## Y₃AsSe₃ (No. 160)
WC results
D(E) averaged from about 0.2 eV below to about 0.2 eV above E_F: 0.837 states/eV per atom

## double perovskite Cs₂CuBiCl₆, at a pressure of 2 GPa
HSE results
calculated energy gap: 2.10 eV

## AgAl₃ (No. 12), relaxed from P1̄
MACE-MPA-0 (machine-learned potential) results
cell volume per atom: 16.6 Å3/atom

## tetragonal perovskite RbTaO₃
r2SCAN+D3(BJ)-ATM results
heat of formation: -2.87 eV atom⁻¹

## Ni₂GaAs (No. 31)
GGA-PBE results
remark: doubtful
D(E_F): 0.406 states/eV per atom

## 4H-SiC, relaxed from P63mc
optB86b-vdW results
remark: doubtful: it includes the strain energy of another functional's geometry
heat of formation: -0.29 eV atom⁻¹
observed: formation enthalpy = -66.6 kJ/mol (4H)

## fluorite SiO₂, at a pressure of 8 GPa
non-SCC DFTB (tight binding) results
cell volume per atom: 7.3 Å3/atom
observed: SiO2 (P3121) at ambient pressure: volume = 12.56 Å³/atom (diffraction)

## MnCo3 (P4/mmm)
SevenNet-l3i5 (machine-learned potential) results
heat of formation: 0.05 eV atom⁻¹

## Sc7AlN8 (C2/m)
GGA-PBEsol results
remark: doubtful: it includes the strain energy of another functional's geometry
heat of formation: -2.24 eV atom⁻¹

## VPbS₂ (No. 194), (112̄0)-plane biaxial strain: -3%
PET-MAD-S 1.6 (machine-learned potential) results
E(ε) − E(0): 18.81 meV/atom
mean biaxial stress (tension positive): -5.196 GPa

## GaAlN2 (P3m1), +2% biaxial strain in the (0001) plane, other dimensions held
GGA-PBE results
calculated energy gap: 2.38 eV

## HfZrTiN₃ (No. 156)
GGA-PBE results
remark: doubtful: it includes the strain energy of another functional's geometry
heat of formation: -1.90 eV atom⁻¹